First-principles data

cobalt gallium germanide Co2GaGe2 (space group #164), (0001) face | BEEF-vdW, on RPBE's structures | energy of adsorption Ead of hydrogen at the BEEF-vdW level 0.11 eV | adsorption energy ΔE_ads of CO calculated with the BEEF-vdW functional -1.25 eV | hydrogen adsorption energy minus CO adsorption energy calculated with the BEEF-vdW functional 1.36 eV
Au6CdIn (space group Amm2), (001) surface | the study of adsorption in BEEF-vdW (on RPBE's structures) | σ_BEEF-vdW(ΔE_ads(H)) 0.22 eV | σ_BEEF-vdW(ΔE_ads(O)) 0.29 eV | spread of the difference between the H* and O* binding energies across the BEEF-vdW ensemble 0.34 eV
lanthanum copper silicide La16CuSi11 (space group #81) | r2SCAN | enthalpy of formation -0.69 eV/atom
ScIrAl intermetallic (space group #62), (201) face | r2SCAN | surface energy per unit area 1.75 J/m²
MnFe4Ga intermetallic (space group #156) | r2SCAN | total magnetic moment per atom 2.07 μB per atom
CdCN2 (space group #166) | HSE06 (remark: or more) | HSE06 minimum direct CB1–CB2 splitting near the CBM 3 eV
lead zirconium oxide PbZrO4 (space group #88) | r2SCAN | bulk modulus 172 GPa
ZrSiO4 (space group #141) | G0W0 with spin-orbit coupling | computed band-gap energy 7.30 eV; vs measured: band gap 6.5 eV (body-centred tetragonal, approximate experimental value)
manganese fluoride MnF2 (space group #60) | r2SCAN+U | V/N 12.9 Å³/atom; vs measured: MnF2 (P42/mnm): volume 13.10 Å³/atom (diffraction)
Ba8Sr8Ca8WMo7O48 (space group F-43m) | HSE06 | computed band-gap energy 3.48 eV
GaSb2Te2Cl4 (space group #2) | r2SCAN+rVV10 | total magnetic moment per atom 0.00 μB per atom
Ta2Nb5Mo4 intermetallic (space group #12) | r2SCAN | enthalpy of formation -0.13 eV/atom
V2Ru3In intermetallic (space group #164) | r2SCAN | V/N 14.4 Å³/atom
Ti5In2Al intermetallic (space group #139) | r2SCAN+rVV10 | bulk modulus 107 GPa
Ag24SeS7F8 (space group #146), (01-12) face | r2SCAN | surface energy per unit area 0.36 J/m²
Sc2ZrTe4 (space group C2/m) | a learned potential, on slabs that it relaxed and DFT didn't | area-weighted surface energy of the Wulff shape (MLIP-relaxed slabs, no DFT relaxation) 0.57 J/m² | relative area of the predominant {hkl} family on the equilibrium crystal shape (ECS), from MLIP-optimized slabs without DFT reoptimization 48 % | Wulff shape flatness (MLIP-relaxed slabs, no DFT relaxation) 1.773 | Wulff shape elongation (MLIP-relaxed slabs, no DFT relaxation) 1.07 | equilibrium morphology sphericity (slabs optimised by ML potential, not by DFT) 0.81
gray As | r2SCAN+D4 | total magnetic moment per atom 0.00 μB per atom
pyrite-type PdAs2, (100) face | RPBE | oxygen adsorption energy calculated with the RPBE functional 1.349 eV | OOH adsorption energy using the revised PBE functional of Hammer, Hansen and Nørskov 3.64 eV | E_ads(O) − E_ads(OOH) (RPBE) -2.29 eV
lead zirconium titanium oxide Pb8Zr5Ti3O24 (space group #6) | r2SCAN | V/N 14.0 Å³/atom
BiAsO4 (space group I41/a) | PBE0 | enthalpy of formation -1.30 eV/atom; vs measured: BiAsO4 (phase not stated): formation enthalpy -795.21 kJ/mol (298.15 K)
LiZrGa2 (space group P4/mmm) | r2SCAN | total magnetic moment per atom 0.00 μB per atom
Ga8O5(BO4)(BO3)3 (space group #8) | r2SCAN | computed band-gap energy 3.58 eV; vs measured: Ga8O5(BO4)(BO3)3 (C2/m): band gap 4.46 eV (powder, sol-gel synthesis)
hafnium zirconium nitride HfZr5N4 (space group #12) | PBEsol, harmonic | lowest Γ-point optical phonon frequency (PBEsol, negative if imaginary) 132 cm-1 | ω_max(Γ) (PBEsol, no NAC) 550 cm-1 | minimum phonon wavenumber over wave vectors that double the unit cell (DFT-PBEsol, negative when imaginary) 36 cm-1 | PBEsol minimum phonon frequency ω_min (negative if imaginary, otherwise set to 0) 0 cm-1 | maximum phonon frequency (PBEsol) 563 cm-1 | PBEsol mean phonon frequency ⟨ω⟩ 304 cm-1
hafnium zirconium carbide HfZrC2 (space group #166), (10-14) face | RPBE | hydrogen adsorption energy calculated with the RPBE functional -0.47 eV